{"formula": "iridium", "xc": "vdW-DF2", "density of states within about 0.2 eV of the Fermi level [states/eV per atom]": 1.158, "mean Fermi velocity [10⁵ m/s]": 6.602, "Drude plasma energy (mean over directions) [eV]": 9.583, "resistivity times mean free path, ρλ (mean over directions) [10⁻¹⁶ Ω m²]": 3.932, "lab value": "Ir (Fm-3m): product of resistivity and mean free path = 3.8 10⁻¹⁶ Ω m² (film, 295 K, by Fuchs' model, Fuchs-Sondheimer fit of resistivity against thickness)"}
{"formula": "Ni₂AuIn", "sg": "P4/mmm", "xc": "PBEsol", "density of states within about 0.2 eV of the Fermi level [states/eV per atom]": 0.327, "shear modulus (Hill average) [GPa]": 67.56, "Young's modulus (Hill average) [GPa]": 179.1, "elastic constant C11 [GPa]": 252.0, "elastic constant C12 [GPa]": 118.2, "elastic constant C13 [GPa]": 146.6}
{"formula": "1T-titanium disulfide", "case": "+2% uniaxial strain along [11-20]", "xc": "vdW-DF3-opt1", "density of states within about 0.2 eV of the Fermi level [states/eV per atom]": 0.182, "mean Fermi velocity [10⁵ m/s]": 2.900, "energy relative to the unstrained cell [meV/atom]": 2.916, "uniaxial stress, positive in tension [GPa]": 2.568}
{"formula": "La₂SbTe", "sg": "R3m", "xc": "optB88-vdW", "density of states within about 0.2 eV of the Fermi level [states/eV per atom]": 0.708, "mean Fermi velocity [10⁵ m/s]": 3.112}
{"formula": "PdAlTe₄", "sg": "C2/m", "case": "-1.6% biaxial strain in the (001) plane", "xc": "PBEsol", "density of states within about 0.2 eV of the Fermi level [states/eV per atom]": 0.452, "energy relative to the unstrained cell [meV/atom]": 4.114, "mean in-plane stress, positive in tension [GPa]": -1.674}
{"formula": "Sc3As2Se", "sg": "Immm", "xc": "r²SCAN", "density of states within about 0.2 eV of the Fermi level [states/eV per atom]": 0.311}
{"formula": "YPd₂Al", "sg": "P6₃/mmc", "case": "at 9 GPa", "xc": "LDA", "density of states within about 0.2 eV of the Fermi level [states/eV per atom]": 0.538}
{"formula": "PtSb2", "sg": "Fm-3m", "xc": "r²SCAN", "density of states within about 0.2 eV of the Fermi level [states/eV per atom]": 0.316, "Drude plasma energy (mean over directions) [eV]": 4.882, "resistivity times mean free path, ρλ (mean over directions) [10⁻¹⁶ Ω m²]": 18.45}
{"formula": "Pt₂AuCu", "sg": "P4/mmm", "case": "on the lattice of Ni2AuCu", "xc": "r2SCAN-L", "density of states within about 0.2 eV of the Fermi level [states/eV per atom]": 0.737, "mean Fermi velocity [10⁵ m/s]": 4.873}
{"formula": "Ca2Cu", "sg": "I4/mmm", "xc": "HSE06", "remark": "doubtful", "density of states within about 0.2 eV of the Fermi level [states/eV per atom]": 0.722}
{"formula": "CaAuInGa", "sg": "C2/m", "case": "at 4.5 GPa", "xc": "HSE06", "density of states within about 0.2 eV of the Fermi level [states/eV per atom]": 0.235}
{"formula": "Nb3S5Se", "sg": "P3m1", "xc": "HSE06+D3(BJ)", "density of states within about 0.2 eV of the Fermi level [states/eV per atom]": 0.695}
{"formula": "PdIrGe", "sg": "P4/nmm", "xc": "HSE06", "density of states within about 0.2 eV of the Fermi level [states/eV per atom]": 0.500}
{"formula": "SrLaAu₂Sb₂", "sg": "P3̄m1", "xc": "OFR2", "density of states within about 0.2 eV of the Fermi level [states/eV per atom]": 0.372}
{"formula": "Mn2AlPb", "sg": "I4mm", "case": "on the lattice of Mn2AlGe", "xc": "AM05", "density of states within about 0.2 eV of the Fermi level [states/eV per atom]": 0.611, "mean Fermi velocity [10⁵ m/s]": 2.053}
{"formula": "ScHfRuFe", "sg": "F-43m", "xc": "rSCAN", "density of states within about 0.2 eV of the Fermi level [states/eV per atom]": 0.671, "mean Fermi velocity [10⁵ m/s]": 4.555}
{"formula": "Zr₃S₄Te₂", "sg": "P3̄m1", "case": "at 3 GPa", "xc": "LDA+SOC", "density of states within about 0.2 eV of the Fermi level [states/eV per atom]": 0.275}
{"formula": "Sn₃SiGe₄", "sg": "Amm2", "case": "-0.5% biaxial strain in the (100) plane", "xc": "optB88-vdW", "density of states within about 0.2 eV of the Fermi level [states/eV per atom]": 0.080}
{"formula": "MoW₂", "sg": "Cmme", "xc": "PBEsol", "density of states within about 0.2 eV of the Fermi level [states/eV per atom]": 0.529, "Drude plasma energy (mean over directions) [eV]": 7.682, "resistivity times mean free path, ρλ (mean over directions) [10⁻¹⁶ Ω m²]": 7.600}
{"formula": "SrAg₂PtGe", "sg": "I4mm", "xc": "HSE06", "density of states within about 0.2 eV of the Fermi level [states/eV per atom]": 0.391}
{"formula": "WTiSiGe₃", "sg": "Cm", "xc": "rev-vdW-DF2", "density of states within about 0.2 eV of the Fermi level [states/eV per atom]": 0.337}
{"formula": "Au₄GeBi₂S", "sg": "I4̄2m", "case": "on the lattice of In4GeBi2S", "xc": "HISS", "density of states within about 0.2 eV of the Fermi level [states/eV per atom]": 0.571}
{"formula": "W₂RuNi", "sg": "Pmm2", "case": "+1% uniaxial strain along [001]", "xc": "revTPSS", "remark": "doubtful: the average over energy may be far from the value at the Fermi level itself, and can even change the other way", "density of states within about 0.2 eV of the Fermi level [states/eV per atom]": 0.928}
{"formula": "HfPdAl2", "sg": "P4/mmm", "xc": "rev-vdW-DF2", "density of states within about 0.2 eV of the Fermi level [states/eV per atom]": 0.416, "mean Fermi velocity [10⁵ m/s]": 6.139}